Calculated properties

Compound  Space group  lab value  Functional  Theoretical band gap [eV]
SrNi4Ge4  I4/m  -  DFT-r2SCAN  0.00
AuCdPb  No. 216  -  DFT-r2SCAN  0.00
InAlS2  C2/c  -  DFT-r2SCAN  0.87
Bi3SICl2  No. 12  -  DFT-HSE06  0.95
RbInO2  No. 166  -  DFT-HSE06  3.69
CuNbCl6  No. 146  -  r²SCAN+D4  0.94
Zr3Mo3As2P  No. 189  -  DFT-PBE  0.00
CdAs2  Pna21  CdAs2 (tetragonal, I4122): band gap = 1.0 eV  HSE06+D3  1.75
AlVO4  No. 88  -  DFT-HSE06  4.33
NaInTa2S4  R-3m  -  r²SCAN+rVV10  0.00
LiCuZn  No. 74  -  DFT-PBEsol  0.00
AgC4N3  No. 46  -  DFT-r2SCAN  3.78
Li2MgIr  No. 215  -  DFT-r2SCAN  0.00
YAgS2  No. 62  -  DFT-HSE06  3.16
Cs2LiIrH6  No. 225  -  DFT-r2SCAN  2.17
Ag2TeBr6  No. 148  -  DFT-HSE06  2.86
AcPdSn  No. 187  -  DFT-r2SCAN  0.00
Bi2Br3Cl3  No. 155  -  DFT-HSE06  2.67
TeO2  Fdd2  TeO2 (P41212): optical gap = 3.69 eV (from a Tauc plot for an indirect gap, at room temperature, by diffuse reflectance, on a powder)  DD-r²SCANH with spin-orbit coupling  5.17
NH4SnCl3  Pnma  -  DFT-HSE06  3.95
CsGeH3  Cm  -  r²SCAN+rVV10  2.94
NaMgP  No. 62  -  DFT-HSE06  2.53
Ba2OI2  P42/m  -  DFT-r2SCAN  2.91
LiScS2  R-3m  -  DFT-HSE06  2.50
AgCaF3  No. 161  -  DFT-HSE06  4.34
KPt5(CN)11  C2  -  DFT-HSE06  4.20
Tl3In2F7  No. 1  -  DFT-HSE06  3.73
ScTeCl  No. 59  -  r²SCANh  1.27
LuAsO4  I41/a  -  DFT-HSE06  5.87
LiPaN2  No. 141  -  DFT-r2SCAN  1.98
Cs3GaWO6  No. 2  -  DFT-r2SCAN  4.03
LiScIn2Cl6  Fm-3m  -  r²SCAN+rVV10  3.41